Task: estimate the HSE06 result for Bi2Te2Se [R-3m].
Answer: calculated largest eigenvalue gap in the neighborhood of the Fermi level 0.495 eV and calculated energy separation between the highest filled and lowest empty states 0.495 eV
Experimentally, Bi2Te2Se (R-3m) has a band gap of 0.3 eV (kawazulite, rhombohedral tetradymite-type, single crystal, 295 K, infrared reflectance with Kramers-Kronig analysis).

Task: estimate the PBE result for a S-for-P substitution (S_P) (site 2 of 4) in Al₆P₄AsSb [Cm, No. 8] (on 1 of 12 sublattice sites).
Answer: calculated largest eigenvalue gap in the neighborhood of the Fermi level 0.937 eV and calculated energy separation between the highest filled and lowest empty states 0.000 eV

Q: What does PBE give for Pt substituting for Li in LiZn3SbO6 [R-3c] (1 in 4)?
A: The calculated largest eigenvalue gap in the neighborhood of the Fermi level is 1.076 eV and the calculated energy separation between the highest filled and lowest empty states is 0.000 eV.

Q: What does PBE give for a Bi-for-W substitution (Bi_W) (next to 3 S and 3 Se) in W₂SSe₃ [P3m1, No. 156] (on 1 of 8 sublattice sites) (remark: doubtful: the moment doesn't fit the electron count, so bands are partly filled on this k-mesh)?
A: The calculated largest eigenvalue gap in the neighborhood of the Fermi level is 0.293 eV and the calculated energy separation between the highest filled and lowest empty states is 0.000 eV.

Q: What does rVV10 give for a neutral vacancy on the S sublattice (V_S) (site 1 of 2) in NiPS₃ (nickel phosphorus trisulfide) [C2/m, No. 12] (supercell of 30 atoms)?
A: The calculated largest eigenvalue gap in the neighborhood of the Fermi level is 0.257 eV and the calculated energy separation between the highest filled and lowest empty states is 0.000 eV.
When undoped NiPS3 (monoclinic layered, C2/m) is measured, the band gap is 1.8 eV (single crystal, spectroscopic ellipsometry).

Task: estimate the PBEsol result for Zn₆Be₂S₆TeSe [Pm, No. 6].
Answer: calculated largest eigenvalue gap in the neighborhood of the Fermi level 0.954 eV and calculated energy separation between the highest filled and lowest empty states 0.954 eV

Task: estimate the PBE0@PBE result for a N-for-O substitution (N_O) (site 1 of 2) in ZrHfSi₂O₈ [I4̄m2, No. 119] (12.5% N doping).
Answer: calculated largest eigenvalue gap in the neighborhood of the Fermi level 3.006 eV, calculated energy separation between the highest filled and lowest empty states 2.784 eV, total magnetic moment per cell 1 μ_B and largest local magnetic moment (spin contribution) 0.279 μ_B

Task: estimate the optB88-vdW result for CdPbSSe [R3m, No. 160].
Answer: calculated largest eigenvalue gap in the neighborhood of the Fermi level 1.060 eV and calculated energy separation between the highest filled and lowest empty states 1.060 eV